{"compound": "MgN2Si", "space_group": "R3m, No. 160", "method": "GW (G0W0 from PBE)", "calculated direct band gap [eV]": 3.134, "experiment": "MgN2Si (Pna21): smallest direct gap = 6.35 eV (film, optical transmittance)"}
{"compound": "Au2O4Zn", "space_group": "I41/amd, No. 141", "method": "PBE", "remark": "doubtful: it includes the strain energy of another functional's geometry", "formation energy per atom [eV atom⁻¹]": -0.4}
{"compound": "SnGe3Si2N8", "space_group": "Pm", "system": "+2% biaxial strain in the (001) plane", "method": "PBEsol", "remark": "doubtful", "reciprocal of the direction-averaged inverse hole effective mass [m_0]": 1.487}
{"compound": "AlBN2", "space_group": "Amm2", "system": "at 1.5 GPa", "method": "rVV10", "longest N–X distance (X = first-shell neighbor) [Å]": 1.711, "relative change in volume ΔV/V_0 [%]": -4.101}